* Ti7Co in Pm-3: EAM (force field) VRH shear modulus G 21.33 GPa, VRH Young's modulus 59.80 GPa, C$_{11}$ 207.4 GPa, C$_{12}$ 47.87 GPa, C$_{44}$ 4.89 GPa, Poisson's ratio ν$_H$ in the Hill approximation 0.401
* Hg3Zn3S4Se2 in P3m1: Stillinger-Weber (force field) volume per atom 23.3 Å³ per atom
* tetragonal ordered Mg$_{0.5}$Cd$_{0.5}$S in P4/mmm, P = 3 GPa: HSE volume per atom 18.4 Å³ per atom
* monoclinic XeC$_2$O$_4$F$_2$ in C2/m, biaxial ε$_∥$ = -1.5%, (100) plane: r2SCAN+D3(BJ) E(ε) − E(0) 0.823 meV atom⁻¹, half-trace of the in-plane stress tensor (compression negative) -0.231 GPa
* titanite-type CaGe2O5 in C2/c, at 12 GPa: rigid-ion Morse (force field) volume per atom 10.9 Å³ per atom [lab value: CaGe2O5 (P1) at ambient pressure: volume = 11.28 Å³/atom (diffraction)]
* ZnHgSSe in P3m1, -4.5% biaxial strain in the (10-10) plane, other dimensions held: GGA-PBEsol lowest optical phonon frequency at Γ (imaginary shown as negative) 17.16 cm^-1
* tetragonal ordered Hg$_{0.4}$Zn$_{0.6}$S$_{0.8}$Se$_{0.2}$ in I$\bar{4}$m2: GGA-PBEsol volume per atom 22.2 Å³ per atom
* CsHgAlP2 in C2/m: SCAN (remark: doubtful: it includes the strain energy of another functional's geometry) ΔE$_f$ -0.37 eV per atom
* orthorhombic LiAu$_4$ intermetallic in Immm: r²SCAN volume per atom 16.8 Å³ per atom
* HfZr2PtSe8 in P2/m: HSE06+D3(BJ) computed E$_g$^dir 1.147 eV
* trigonal ordered CdBe$_2$Se$_{1.5}$Te$_{1.5}$ in P3m1, biaxial ε$_∥$ = +2.4%, (0001) plane: CAM-B3LYP computed E$_g$^dir 4.103 eV
* rhombohedral Sb$_4$Te$_3$ in R$\bar{3}$m, -1.2% uniaxial strain parallel to [0001]: rev-vdW-DF2 E(ε) − E(0) 0.502 meV atom⁻¹, uniaxial tensile stress (negative in compression) -0.409 GPa